Computed values

At the DFT-r2SCAN level, SiCN2 (Pmn21) (+3% biaxial strain in the (001) plane) shows a lattice constant a of 2.712 Å, a lattice constant b of 4.561 Å, a lattice constant c of 5.973 Å, a density of 3.061 g/cm³, a mean distance to the nearest neighbour of 1.553 Å and a shortest distance from C to its first shell of neighbours of 1.461 Å.

In the lab, YTaO4 (P2/c) shows a = 5.295, b = 5.46, c = 5.108 Å (M' monoclinic, 300 K, P2/a setting, powder XRD, on the paper's own axes). In the lab, YTaO4 (M' monoclinic, P2/c) shows a density of 7.55 g/cm³ (lightly doped phosphor). At the DFT-HSE06 level, M'-YTaO4 (P2/c) shows a lattice constant a of 5.111 Å, a lattice constant b of 5.474 Å, a lattice constant c of 5.292 Å, a density of 7.537 g/cm³, a mean distance to the nearest neighbour of 1.971 Å and a β of the conventional cell of 96.51 °.